Crystal; Space group; Case; Functional; Average volume per atom [A^3/atom]; lab value
Ti₆CN₅; C2/m, no. 12; biaxial ε∥ = +2.25%, (100) plane; PBE; 10.0; -
Mn2AuZn; P4/mmm; -; PET-OMat-S (machine-learned potential); 15.3; -
ordered In₀.₅Al₀.₅Sb; P4̄m2, no. 115; -; r2SCAN; 32.2; -
InAu; R3̄m, no. 166; -; PBEsol; 21.6; -
ScBiO2S; I4mm; -; PBE; 16.2; -
ordered Ge₀.₇₅Si₁.₂₅C; Pm, no. 6; biaxial ε∥ = -0.8%, (100) plane; PBE; 13.6; -
stannite HgCu₂GeS₄; -; biaxial ε∥ = +1%, (001) plane; r2SCAN; 20.0; unstrained HgCu2GeS4 (I-42m): volume 19.84 Å³/atom (diffraction)
AuCu2I3; P3m1; +1.2% uniaxial strain along [11-20]; PBE+D4; 29.2; -